First-principles data

ordered ZnS$_{0.5}$Se$_{0.5}$ (#166) / PBE / density of states within about 0.2 eV of the Fermi level 0.221 states/eV per atom / mean Fermi velocity 3.793 10⁵ m/s
Pb1 Se2 Sn1 Te1, freestanding sheet / WC (remark: doubtful) / work function 5.13 eV
rock-salt LiCl (Fm-3m), at 6 GPa / RPBE / computed band gap 7.08 eV [measured: LiCl (Fm-3m) at ambient pressure: band gap 9.4 eV]
Cd1 Ge4 O10 Zn1 (#38) / r²SCAN / electron effective mass 0.24 m_e
Sb1 Se4 V1 (#187), (0001) biaxial strain, ε = -1% / PBE+D3(BJ) / strain normal to the (0001) plane 0.646 %
C1 N1 Nb1 Ti1 (#160) / PBEsol / formation energy -1.21 eV/atom
Hg1 O2 Pb1 (#51) / PBE+D3 / density of states within about 0.2 eV of the Fermi level 0.202 states/eV per atom
Co1 Ni2 Ru1 Si8 (#10), at a pressure of 5 GPa / PBE / lattice constant a 6.685 Å / lattice constant b 3.788 Å / lattice constant c 6.694 Å / density 5.245 g/cm³ / mean distance to the nearest neighbour 2.315 Å / shortest distance from Co to its first shell of neighbours 2.275 Å
rock-salt InN (#225), [001] axis strained by +1.6%, remaining dimensions unchanged / PBE / computed band gap 0.00 eV [measured: unstrained InN (wurtzite, P63mc): band gap 0.69 eV (0 K)]
Ni3Sn2Sb2 (Cm), -1.6% biaxial strain in the (001) plane / PBEsol / lattice constant a 11.93 Å / lattice constant b 3.967 Å / lattice constant c 5.324 Å / density 8.915 g/cm³ / mean distance to the nearest neighbour 2.545 Å / shortest distance from Ni to its first shell of neighbours 2.476 Å
GeSiO4 (P21/c), +0.5% uniaxial strain along [010] / rigid-ion Morse (force field) / volume 8.9 Å³/atom
O5 Ta2 (#55) / PBE (remark: doubtful: it includes the strain energy of another functional's geometry) / formation energy -2.76 eV/atom [measured: O5 Ta2 (phase not stated): formation enthalpy -489 kcal/mol, or -3.029 eV/atom (298 K)]
ordered SnS$_{1.75}$Se$_{0.25}$ (#156) / PBEsol+D3(BJ) / electron effective mass 0.33 m_e
ordered Sc$_{0.8}$Ga$_{0.2}$N (#71), keeping the Sc$_{4}$InN$_{5}$ lattice / r²SCAN / electron effective mass 0.35 m_e
B1 Co2 Fe1 (#62) / SCAN / density of states within about 0.4 eV of the Fermi level 0.649 states/eV per atom / spin polarisation near the Fermi level -58.06 % / largest spin moment on one atom 2.757 μB
Ag2 In1 Sn1 (#65) / r²SCAN / longest distance from Sn to its first shell of neighbours 3.155 Å